How well do first-principles methods describe CuC6H8O4·2H2O (P-1)?

### Volume
| source | value | notes |
|---|---|---|
| measured | 8.52 Å³/atom | 293 K, diffraction |
| r²SCAN+rVV10 | 7.89 Å³/atom | calculated |